rVV10 predicts that ZnCr2O4 in Fd-3m has an isotropic shear modulus of 63.9 GPa, an isotropic Young's modulus of 171 GPa, an isotropic Poisson's ratio of 0.341, an elastic constant C11 of 250 GPa, an elastic constant C12 of 145 GPa and an elastic constant C13 of 145 GPa. RPBE predicts that rock salt europium(II) selenide has a volume of 30.0 Å³/atom. In the lab, it shows a volume of 29.66 Å³/atom (diffraction). r2SCAN0 gives X2-yttrium monosilicate in C2/c a lattice constant a of 14.368 Å, a lattice constant b of 6.711 Å, a lattice constant c of 10.391 Å and a cell angle β of 122.22 degrees. Experimentally, it has a = 14.406, b = 6.728, c = 10.421 Å (diffraction, on the paper's own axes). HSE predicts that CsYCdSe3 in Cmcm (on the r2SCAN+rVV10 structure) has a calculated band gap of 3.13 eV. Experimentally, it has an optical gap of 2.54 eV (for light along the 11.1 Å axis, at an unstated temperature, by optical absorption, on a single crystal). LAK gives Pb2(VO)3(SeO3)5 in Pnma a lattice constant a of 17.145 Å, a lattice constant b of 10.834 Å and a lattice constant c of 9.109 Å. Experimentally, it has a = 17.013, b = 10.71, c = 9.059 Å (293 K, diffraction, on the paper's own axes). MS2 predicts that Ga2 Ge1 Na2 S6 in Fdd2 has a calculated least direct gap of 3.33 eV. Experiment gives Ga2 Ge1 Na2 S6 (Fdd2) a band gap of 3.1 eV (orthorhombic). revPBE predicts that spinel-type zinc potassium cyanide has a lattice constant a of 12.966 Å. As measured, it has a = 12.54 Å (spinel). HSE06 with spin-orbit coupling gives Ba2 O15 P5 Rb1 in Pc (geometry: r2SCAN) a calculated least direct gap of 7.18 eV. HSEsol gives Cd1 Cu3 O12 Ti4 in Im-3 a lattice constant a of 7.312 Å. As measured, it has a = 7.39 Å (diffraction). B3LYP predicts that Mo2BC (molybdenum borocarbide) in Cmcm has an isotropic shear modulus of 184 GPa, an isotropic Young's modulus of 464 GPa, an isotropic Poisson's ratio of 0.259, an elastic constant C11 of 545 GPa, an elastic constant C12 of 212 GPa and an elastic constant C13 of 202 GPa. When it is measured, the Young's modulus is 460 GPa (orthorhombic). RPBE predicts that seligmannite (PbCuAsS3) has a lattice constant a of 7.764 Å, a lattice constant b of 8.475 Å and a lattice constant c of 9.390 Å. When it is measured, a = 7.634, b = 8.076, c = 8.737 Å (diffraction, on the paper's own axes). PBE0 gives Ta3N5 in Cmcm a highest phonon at Γ with LO-TO splitting of 982 cm⁻¹. RPBE predicts that cubic chromium mononitride has an isotropic shear modulus of 150 GPa, an isotropic Young's modulus of 370 GPa and an isotropic Poisson's ratio of 0.233. In experiments on it, the Young's modulus is 400 GPa (298 K). In experiments on CrN (Fm-3m), the Poisson's ratio is 0.22 (film). RPBE predicts that PtSe2 in P-3m1 (remark: it relaxed far from the starting structure) has a calculated band gap of 1.25 eV. Measurements on PtSe2 (1T, P-3m1) find a band gap of 0.62 eV (film, bilayer, scanning tunneling spectroscopy). DFT-LDA predicts that half-Heusler LiCdP in F-43m has a lattice constant a of 5.963 Å. Measurements on LiCdP (F-43m) find a = 6.089 Å (powder X-ray diffraction). HSEsol gives Cd1 Ge2 Na2 Se6 in Cc a volume of 27.2 Å³/atom. In the lab, Cd1 Ge2 Na2 Se6 (Cc) shows a volume of 27.11 Å³/atom (296 K, diffraction). optB86b-vdW gives Co2SiO4 (cobalt(II) orthosilicate) in Pnma a volume of 10.3 Å³/atom. In the lab, it shows a volume of 10.62 Å³/atom (diffraction). PBE0 gives beryl (Be3Al2Si6O18) an isotropic shear modulus of 78.9 GPa, an isotropic Young's modulus of 207 GPa, an isotropic Poisson's ratio of 0.315, an elastic constant C11 of 313 GPa, an elastic constant C12 of 134 GPa and an elastic constant C13 of 124 GPa. Measurements on it find a shear modulus of 79.2 GPa (beryl, 298 K, Voigt-Reuss-Hill average), a Poisson's ratio of 0.306 (beryl, single crystal, 298 K, sample of density 2.724 g/cm3, Hill average from single-crystal elastic constants, ultrasonic pulse), a C11 of 287.3 GPa (beryl, single crystal, 298 K, sample II), a C12 of 123.8 GPa (beryl, single crystal, 298 K) and a C13 of 114.5 GPa (beryl, single crystal, 298 K). HSE06+D3 gives half-Heusler MnPtSn in F-43m (remark: D3 may have made this false) a volume of 19.6 Å³/atom. Measurements on it find a volume of 20.48 Å³/atom (diffraction). DFT-LDA gives Ba1 Co1 F4 in Cmc21 a volume of 13.6 Å³/atom. Experimentally, it has a volume of 15.11 Å³/atom (296 K, diffraction). SCAN predicts that As2 Na2 O1 Ti2 in I4/mmm has a spin moment of Ti of 0.49 μB. AM05 gives YbTe in Fm-3m a TO phonon at Γ of 123 cm⁻¹. As measured, it has a zone-centre TO phonon of 98 cm⁻¹ (IR). revTPSS gives As1 Cu4 K1 S4 in P21 a lattice constant a of 6.491 Å, a lattice constant b of 6.266 Å, a lattice constant c of 9.580 Å and a cell angle β of 103.00 degrees. vdW-DF-cx gives KB3O5 (potassium triborate) in P21/c a calculated band gap of 5.45 eV. HSEsol predicts that Ag1 As1 Se2 in R-3m has a lattice constant a of 3.848 Å and a lattice constant c of 19.339 Å. Experiment gives Ag1 As1 Se2 (R-3m) a = 3.915, c = 20.376 Å (diffraction). rev-vdW-DF2 predicts that cubic perovskite rubidium cobalt fluoride has a lattice constant a of 4.125 Å. When it is measured, a = 4.116 Å (perovskite). BEEF-vdW predicts that cubic Laves phase NbCo2 has a net magnetic moment of 0.25 μB/atom. r²SCAN gives FeI2 in P-3m1 (remark: in its own antiferromagnetic order) a net magnetic moment of 0.00 μB/atom. revPBE+D3 gives In1 La4 S9 Sb1 in P41212 a lattice constant a of 10.122 Å and a lattice constant c of 28.079 Å. Experiment gives In1 La4 S9 Sb1 (P41212) a = 10.273, c = 28.312 Å (293 K, diffraction). r2SCAN+rVV10 predicts that jacobsite (Mn ferrite) has a volume of 10.7 Å³/atom. Measurements on it find a volume of 10.96 Å³/atom (diffraction). HSE06+D3 gives PdIn in Pm-3m a formation energy of -0.76 eV/atom. Experimentally, it has a formation enthalpy of -122.8 kJ/mol (powder, 320 K, liquid-tin solution calorimetry). r²SCAN gives fayalite (ferrous orthosilicate) a calculated least direct gap of 0.47 eV.